DFT-PBEsol gives PbSn<sub>3</sub>P<sub>4</sub>O<sub>16</sub> [P2<sub>1</sub>, No. 4] an E<sub>f</sub> of -2.04 eV per atom.

DFT-PBEsol predicts that the Zr<sub>2</sub>Hf<sub>2</sub>N<sub>5</sub>H(103) surface [C2, No. 5] has a surface energy per unit area of 1.45 J m⁻².

DFT (r2SCAN) gives Sc2W2C3N [R-3m] an E<sub>f</sub> of -0.75 eV per atom.

hybrid DFT (HSE06) predicts that VAlBeO<sub>4</sub> [Pnma, No. 62] has a computed smallest direct gap of 2.69 eV.

hybrid DFT (HSE06) gives SnZn<sub>26</sub>Te<sub>27</sub> [F-43m, No. 216] a computed band gap including spin-orbit coupling of 0.93 eV.

hybrid DFT (HSE06) predicts that VLaSr<sub>2</sub>O<sub>3</sub>N<sub>2</sub> [P2<sub>1</sub>/c, No. 14] has a computed smallest direct gap of 3.37 eV.

DFT (r2SCAN) gives the MnVZr<sub>2</sub>Ge<sub>2</sub>(001) surface [P-4m2, No. 115] a surface energy per unit area of 1.90 J m⁻².

r2SCAN+U predicts that Zn2CoFe3O8 [R-3m] has a crystal density of 5.39 g/cm³.

DFT-PBEsol gives SmPtGe [I41md] a compression modulus of 121 GPa.

an optimally tuned hybrid with spin-orbit coupling predicts that CaBaTe<sub>2</sub> [R-3m, No. 166] has a computed energy band gap of 2.51 eV.

hybrid DFT (HSE06) gives TaSn<sub>11</sub>Mg<sub>5</sub>CuO<sub>30</sub> [Cm, No. 8] a net magnetic moment μ of 0.00 μB per atom.

DFT (r2SCAN) predicts that HgBa<sub>3</sub>Na<sub>2</sub>As<sub>2</sub>S<sub>2</sub> [P-3m1, No. 164] has an average volume per atom of 31.5 Å³/atom.

DFT (r2SCAN) gives Sn<sub>2</sub>InCuCo<sub>2</sub>Ta<sub>2</sub>Hf [Amm2, No. 38] a crystal density of 11.80 g/cm³, an E<sub>coh</sub> per atom of 4.94 eV per atom and a density of states at the Fermi level of 0.55 per eV per atom.

DFT (r2SCAN) gives WSc<sub>2</sub>O<sub>6</sub> [P321, No. 150] a net magnetic moment μ of 0.00 μB per atom.

DFT (r2SCAN) gives the Cd<sub>2</sub>AgTlSe<sub>4</sub>(110) surface [I-42m, No. 121] a surface energy per unit area of 0.32 J m⁻².

DFT (r2SCAN) predicts that AlCu<sub>4</sub>Ba<sub>2</sub>Si [P-3m1, No. 164] has a shear modulus of 23 GPa and an E-modulus of 61 GPa.

DFT (r2SCAN) gives Sr<sub>5</sub>GdYAlB<sub>6</sub>NO<sub>17</sub> [P1, No. 1] a crystal density of 4.60 g/cm³, an energy relative to competing phases of 52 meV per atom and an E<sub>coh</sub> per atom of 6.51 eV per atom.

r2SCAN+U predicts that Sc3MoO7 [C2221] has an E<sub>f</sub> of -3.26 eV per atom.

r2SCAN+U+rVV10 predicts that CuP<sub>2</sub>O<sub>6</sub> (copper(II) metaphosphate) [C2/c, No. 15] has a largest atom-resolved magnetic moment of 0.79 μB, a magnetic polarization J of 0.00 T and an energy of the lowest non-ferromagnetic order relative to the ferromagnetic state of -7 meV per magnetic atom.

DFT (r2SCAN) predicts that the TeSeO<sub>4</sub>(100) surface [Pmc2<sub>1</sub>, No. 26] has an IP of 6.81 eV.

r2SCAN+rVV10 predicts that the (100) face of tolovkite (IrSbS) [P2<sub>1</sub>3, No. 198] (against: water) has an ionization energy (IE) calculated with a semilocal XC functional of 5.65 eV and a CBM depth below vacuum (semi-local functional) of 3.94 eV.

DFT (r2SCAN) gives MgV10Cu7 [C2/m] a crystal density of 6.90 g/cm³, an energy relative to competing phases of 43 meV per atom, an E<sub>coh</sub> per atom of 4.18 eV per atom and a density of states at the Fermi level of 0.68 per eV per atom.

DFT (r2SCAN) gives Be3N2 [Pn-3m] a computed energy band gap of 3.04 eV. Experiment gives Be3N2 (Ia-3) a band gap of 3.8 eV (film, ellipsometry).

DFT (r2SCAN) gives Co2HfGe [Pnma] a formation energy of the most stable exchange antisite pair of 1.24 eV.

DFT (r2SCAN) gives HfBeTe [P4/nmm, No. 129] an E<sub>f</sub> of -0.06 eV per atom.

DFT (r2SCAN) gives a neutral N vacancy in TiMn<sub>3</sub>N<sub>4</sub> [P4/mmm, No. 123] (N-rich) an E<sub>f</sub> of 0.62 eV.

DFT (r2SCAN) predicts that the (10-10) surface of ErPt2Al3 [P6/mmm] (another cut) has a surface energy per unit area of 1.67 J m⁻².

DFT (r2SCAN) predicts that the (113) surface of LiHfRh4Ga2 [P4/mmm] has a work function φ of 4.04 eV.

DFT (r2SCAN) predicts that ThPI [R-3m, No. 166] has a compression modulus of 18 GPa.

r2SCAN+rVV10 gives KNO3 [R-3m] an average volume per atom of 15.0 Å³/atom. As measured, KNO3 (R3m) has a volume of 15.53 Å³/atom (298 K, diffraction).

DFT (r2SCAN) predicts that the (10-10) surface of Ta3GaC2 [P63/mmc] has a r2SCAN molecular adsorption energy of H<sub>2</sub>O of -0.81 eV.

DFT (r2SCAN) gives BiLaO<sub>4</sub> [C2/c, No. 15] a compression modulus of 124 GPa.